ferroelectric Sn2P2S6: theory against experiment

### Lattice thermal conductivity at 300 K
| source | value | notes |
|---|---|---|
| r²SCAN+rVV10 | 0.67 W/(m K) | calculated |
| measured | 0.5 W/(m K) | thermal conductivity, single crystal, 298 K, component along Cartesian axis 1 |

### Static dielectric constant
| source | value | notes |
|---|---|---|
| r2SCAN | 23.8 | calculated |
| measured | 230 | ferroelectric, single crystal, along x-axis, 298 K, eps11, at 1 kHz, nominally pure yellow crystal |
| measured | 300 | ferroelectric, single crystal, along x-axis, 298 K, eps11, at 1 kHz, brown crystal |

### Density
| source | value | notes |
|---|---|---|
| PBE | 3.22 g/cm³ | calculated |
| LDA | 3.53 g/cm³ | calculated |
| r2SCAN | 3.31 g/cm³ | calculated |
| r²SCAN+rVV10 | 3.5 g/cm³ | calculated |
| measured | 3.56 g/cm³ | - |
| measured | 3.574 g/cm³ | monoclinic, single crystal, calculated from X-ray cell |
| measured | 3.54 g/cm³ | 298 K |

### Polarization
| source | value | notes |
|---|---|---|
| r2SCAN | 35.2 μC/cm² | calculated |
| r²SCAN+rVV10, at 0 K, by one route | 30.3 μC/cm² | calculated |
| measured | 15 μC/cm² | spontaneous polarisation, 298 K |

### Volume
| source | value | notes |
|---|---|---|
| r²SCAN+D4 | 23.83 Å³/atom | calculated |
| AM05 | 23.74 Å³/atom | calculated |
| PBE+D3 | 22.01 Å³/atom | calculated |
| PBE | 25.37 Å³/atom | calculated |
| r2SCAN | 24.68 Å³/atom | calculated |
| PBEsol | 22.21 Å³/atom | calculated |
| revPBE+D3 | 21.37 Å³/atom | calculated |
| LDA | 21.1 Å³/atom | calculated |
| vdW-DF-cx | 22.16 Å³/atom | calculated |
| MS2 | 23.76 Å³/atom | calculated |
| OFR2 | 23.21 Å³/atom | calculated |
| r²SCANh | 24.78 Å³/atom | calculated |
| r²SCAN+D3 | 23.33 Å³/atom | calculated |
| vdW-DF3-opt2 | 22.67 Å³/atom | calculated |
| measured | 22.86 Å³/atom | diffraction |